At the PBE level, B2 NdMg shows a volume per atom of 29 A^3/atom. In experiments on it, the volume is 29.23 Å³/atom (diffraction).

At the r2SCAN level, SrNiGe2 in Cmcm shows a volume per atom of 20 A^3/atom.

At the r2SCAN+rVV10 level, Ba2ZnO2Te in P4/mmm shows a volume per atom of 22 A^3/atom.

At the r2SCAN level, BaFe2Se3 in Amm2 shows a volume per atom of 25 A^3/atom. Measurements on BaFe2Se3 (Pnma) find a volume of 24.50 Å³/atom (5 K, diffraction).

According to PBE, DyIr2BeSi in P4/nmm has a volume per atom of 16 A^3/atom.

According to HSE06, Hf4Ta2O13 in C2 has a volume per atom of 11 A^3/atom.

At the r2SCAN+rVV10 level, TlAlSBr2 in Immm shows a volume per atom of 30 A^3/atom.

At the PBE level, LiCaGa2Ge2 in P-3m1 shows a volume per atom of 20 A^3/atom.

At the r2SCAN level, PbTh3O7 in P21/m shows a volume per atom of 16 A^3/atom.

At the r2SCAN+rVV10 level, NiIBr in Pnma shows a volume per atom of 25 A^3/atom.

According to r2SCAN+rVV10, Li2SrAs2 in I4/mmm has a volume per atom of 20 A^3/atom.

According to r2SCAN+rVV10, KAs4O6F in C2/m has a volume per atom of 16 A^3/atom.

At the r2SCAN level, V4PdP5 in P63/mmc shows a volume per atom of 14 A^3/atom.

According to r2SCAN, MgCuGa in Cmcm has a volume per atom of 15 A^3/atom.

According to r2SCAN+rVV10, NaMg2PCl2 in P-3m1 has a volume per atom of 23 A^3/atom.

According to r2SCAN, Na6Mn5Te8 in Cm has a volume per atom of 30 A^3/atom.